low-pressure magnesium boron nitride / SG4 / theoretical width of the largest electronic gap close to EF: 1.284 eV / theoretical occupied-unoccupied gap: 1.284 eV
BaP₃ (C2/m) / DFT-HSE06 / theoretical width of the largest electronic gap close to EF: 1.199 eV / theoretical occupied-unoccupied gap: 1.199 eV
Sc2Ga2GeO8 (C2/m), neutral O vacancy (next to 2 Ga and 1 Ge), 26-atom cell / DFT-PBEsol / theoretical width of the largest electronic gap close to EF: 1.341 eV / theoretical occupied-unoccupied gap: 1.341 eV
InGaAl2P4 (R3m) / PBE0 / theoretical width of the largest electronic gap close to EF: 2.618 eV / theoretical occupied-unoccupied gap: 2.618 eV
Mg2HgZnTe4 (P-4m2), Cd substituting for Zn, 1 in 4 / DFT (LDA) / theoretical width of the largest electronic gap close to EF: 0.833 eV / theoretical occupied-unoccupied gap: 0.833 eV
InGa5AlSb7 (Cm) / DFT-HSE06 / theoretical width of the largest electronic gap close to EF: 0.782 eV / theoretical occupied-unoccupied gap: 0.782 eV
chalcopyrite cadmium germanium phosphide / EV93 / theoretical width of the largest electronic gap close to EF: 1.322 eV / theoretical occupied-unoccupied gap: 1.322 eV; vs experiment: band gap 1.8 eV (chalcopyrite, 298 K)
Bi₂LaO₄I (P4/mmm), neutral interstitial Xe atom, 32-atom simulation cell / DFT-HSE06 / theoretical width of the largest electronic gap close to EF: 0.653 eV / theoretical occupied-unoccupied gap: 0.653 eV
Sr2CoTeO6 (P21/c), Sb substituting for Co, 1 in 4 / DFT-HSE06 / theoretical width of the largest electronic gap close to EF: 1.780 eV / theoretical occupied-unoccupied gap: 0.000 eV / total spin magnetic moment of the cell: 8 Bohr magnetons / highest spin moment of any atom: 2.673 Bohr magnetons
AlGa₃P₂Sb₂ (C2), P-site Se, 1/8 substitution / DFT-HSE06 / theoretical width of the largest electronic gap close to EF: 1.405 eV / theoretical occupied-unoccupied gap: 0.000 eV
kesterite-type ZnCu₂GeTe₄ / WC / theoretical width of the largest electronic gap close to EF: 0.232 eV / theoretical occupied-unoccupied gap: 0.000 eV
InSc₂YN₄ (Imma), In-site Hg, 1/4 substitution / r2SCANh (remark: doubtful: the moment doesn't fit the electron count, so bands are partly filled on this k-mesh) / theoretical width of the largest electronic gap close to EF: 1.296 eV / theoretical occupied-unoccupied gap: 0.000 eV / total spin magnetic moment of the cell: 0.501 Bohr magnetons / highest spin moment of any atom: 0.059 Bohr magnetons
CrSc₂SbO₈ (Cmmm), Sc-site Ca, 1/8 substitution / DFT-PBEsol (remark: doubtful: the moment doesn't fit the electron count, so bands are partly filled on this k-mesh) / theoretical width of the largest electronic gap close to EF: 0.634 eV / theoretical occupied-unoccupied gap: 0.000 eV
CsGaS3 (P21/c), Sn substituting for Ga, 1 in 8 / r2SCAN+rVV10 / theoretical width of the largest electronic gap close to EF: 1.026 eV / theoretical occupied-unoccupied gap: 0.658 eV; vs experiment: CsGaS3 (P21/c): optical gap 2.78 eV (at an unstated temperature, by diffuse reflectance spectroscopy, on a powder)
ZrRuFeSn (F-43m) / r2SCAN+rVV10 / theoretical width of the largest electronic gap close to EF: 0.272 eV / theoretical occupied-unoccupied gap: 0.272 eV
Al₅Ga₃P₈ (Amm2), P-site As (site 5 of 6), 1/16 substitution / BLYP+D3 / theoretical width of the largest electronic gap close to EF: 1.708 eV / theoretical occupied-unoccupied gap: 1.708 eV
Ba3W2O9 (R-3c) / DFT-HSE06 / theoretical width of the largest electronic gap close to EF: 5.129 eV / theoretical occupied-unoccupied gap: 5.129 eV
ReSTe (F4̄3m), Re-site Ge, 1/16 substitution / M06-SX / theoretical width of the largest electronic gap close to EF: 0.308 eV / total spin magnetic moment of the cell: 1 Bohr magnetons / highest spin moment of any atom: 0.574 Bohr magnetons
Cd3SSe2 (P3m1), neutral Cd vacancy (site 6 of 6), 36-atom cell / DFT-r2SCAN / theoretical width of the largest electronic gap close to EF: 0.989 eV / theoretical occupied-unoccupied gap: 0.000 eV
Cd₅PbS₃Se₃ (Cm), neutral Se vacancy (site 3 of 3), 36-atom simulation cell / GW (G0W0@r2SCAN) / theoretical width of the largest electronic gap close to EF: 1.857 eV / theoretical occupied-unoccupied gap: 1.857 eV
wurtzite CdS (P63mc) / HSEsol / theoretical width of the largest electronic gap close to EF: 2.098 eV / theoretical occupied-unoccupied gap: 2.098 eV; vs experiment: band gap 2.4 eV (greenockite)
minium (red lead), Pb-site Al (6-fold site), 1/12 substitution / DFT-PBEsol / theoretical width of the largest electronic gap close to EF: 1.149 eV / theoretical occupied-unoccupied gap: 0.000 eV; vs experiment: undoped Pb3O4 (P42/mbc): band gap 2.1 eV (powder, optical)
tristrontium silicate (P4/ncc), Sr-site Rb (6-fold site), 1/12 substitution / DFT-r2SCAN / theoretical width of the largest electronic gap close to EF: 4.538 eV / theoretical occupied-unoccupied gap: 0.000 eV
HPb2PF10 (P-1) / DFT-HSE06 / theoretical width of the largest electronic gap close to EF: 6.973 eV / theoretical occupied-unoccupied gap: 6.973 eV